Simulation summary

Crystal	Symmetry	Case	Functional	Remark	Result	lab value
Cs₂CaCdI₆	P3̄m1, no. 164	(101̄0) face, 14.3 Å thick film	PBEsol	-	IP 5.47 eV	-
AgGaGeSe₄	I4̄, no. 82	In_Ga, 1/5 substitution	HSE06	-	calculated largest energy gap near the Fermi level 2.149 eV; calculated E_LUMO − E_HOMO 2.149 eV	undoped Ag0.5Ga0.5Ge0.5Se2 (alloy, I-42d): band gap 1.85 eV (optical absorption)
Zr₂PS₂	R3̄m, no. 166	Cl_S, 1/14 substitution	r2SCAN+D3(BJ)	-	a-axis lattice constant 3.676 Å; unit cell dimension c 26.68 Å; average of the 3 shortest interatomic distances from the doping site 2.696 Å; relative variation of the volume per atom 0.076 %	-
WMo8Pt3	P2/m	neutral Pt vacancy (next to 10 Mo and 2 W), 24-atom cell, from the pure elements	HSE06	doubtful: it includes the strain energy of another functional's geometry	defect formation enthalpy ΔH_f 4.56 eV	-
Zr₅Sn₃C	P6₃/mcm, no. 193	In_Sn, 1/12 substitution	PBEsol	-	substitutional energy 0.78 eV	-
Gd₂Ge₂O₇	C2/m, no. 12	(110) face, 11.1 Å thick film	r2SCAN	-	electron affinity (EA) 2.50 eV	-
ZrCu₂Si₂	I4/mmm, no. 139	(100) face, 9.3 Å thick film	r2SCAN+SOC	-	electron work function 4.73 eV	-
Y₂ZrSb₃	I4/mmm, no. 139	Bi_Sb (next to 2 Y and 4 Zr), 1/15 substitution	HSE06	-	mean density of states in a window of roughly ±0.4 eV centred on E_F 0.297 states/eV per atom	-
Fe2Ni3Cu	P4/mmm	(101) surface, 12.1 Å film	HSE06	doubtful: it includes the strain energy of another functional's geometry	surface formation energy 1.84 J/m²	-
Ta₄NbGe	Amm2, no. 38	-	r2SCAN	-	mean atomic volume 17.5 Å³/atom	-
Ge6SSeTe4	Pm	neutral Se-on-Ge antisite (next to 1 S), 24-atom cell	PBEsol0	-	calculated largest energy gap near the Fermi level 0.852 eV; calculated E_LUMO − E_HOMO 0.852 eV	-
GaAl₂N₂P	P3m1, no. 156	Pᵢ (q = 0), 24-site supercell, all Δμ = 0 relative to the elemental phases	HSE06	doubtful: it includes the strain energy of another functional's geometry	defect formation enthalpy ΔH_f 4.17 eV	-
ZrTa₅Al₂C₄	P3̄m1, no. 164	Nb_Ta (site 3 of 3), 1/20 substitution	r2SCAN+SOC	doubtful: it includes the strain energy of another functional's geometry	substitutional energy 0.09 eV	-
TaPtS2Se2	-	Cl substituting for Se (next to 2 Pt and 1 Ta) in a sheet, 25% Cl	PBEsol	doubtful	electron work function 5.25 eV	-
Ca₅Sn₂Sb	Fmmm, no. 69	In_Sn, 1/8 substitution	SevenNet-l3i5 (machine-learned potential)	-	substitutional energy 0.63 eV	-
K₂AuBr₄	P4/mmm, no. 123	Ca_K, 1/8 substitution	r2SCAN	-	substitutional energy -1.60 eV	-